Sn2O(C4O4)·H2O (C2/m): calculated and measured properties

Volume: calculated: r2SCAN+rVV10 12.24 Å³/atom | lab: 12.73 Å³/atom (diffraction)